First-principles data

Task: estimate the OFR2 result for full-Heusler Fe2MnSi.
Answer: formation energy -0.34 eV atom⁻¹

Q: What does optB86b-vdW give for InBr3 in C2/m, No. 12?
A: The formation energy is -0.83 eV atom⁻¹.
In experiments on it, the formation enthalpy is -411.1 kJ/mol (298 K).

Task: estimate the MS2 result for LiGaS2 in Pna2_1, No. 33.
Answer: formation energy -1.12 eV atom⁻¹

Task: estimate the revPBE+D3 result for SbAs in R3m, No. 160.
Answer: formation energy -0.02 eV atom⁻¹

Task: estimate the LAK result for orthorhombic PtSi.
Answer: formation energy -0.58 eV atom⁻¹
In the lab, PtSi (Pnma) shows a formation enthalpy of -120 kJ/mol (298.15 K).

Q: What does r2SCAN+D3 give for Ta5Ge3 in I4/mcm, No. 140?
A: The formation energy is -0.45 eV atom⁻¹.

Task: estimate the HSEsol result for Rh2VSn in I4/mmm.
Answer: formation energy -0.77 eV atom⁻¹

Task: estimate the PBE0 result for perovskite ErFeO3.
Answer: formation energy -2.81 eV atom⁻¹
Measurements on it find a formation enthalpy of -2.903 eV/atom (298.15 K, solid-state electrochemical cells and DSC).

Q: What does GGA-PBE give for IrSi3 in P6_3mc, No. 186?
A: The formation energy is 0.08 eV atom⁻¹.

Q: What does r²SCAN give for La2ZrS5 in Pnma, No. 62?
A: The formation energy is -2.30 eV atom⁻¹.

Q: What does optB86b-vdW give for tetragonal TlSe in I4/mcm?
A: The formation energy is -0.27 eV atom⁻¹.
When TlSe (I4/mcm) is measured, the formation enthalpy is -61 kJ/mol (α, 298.15 K, electrochemical cell).

Task: estimate the revPBE+D3 result for LaVI5O16 in P2_1/c, No. 14.
Answer: formation energy -0.90 eV atom⁻¹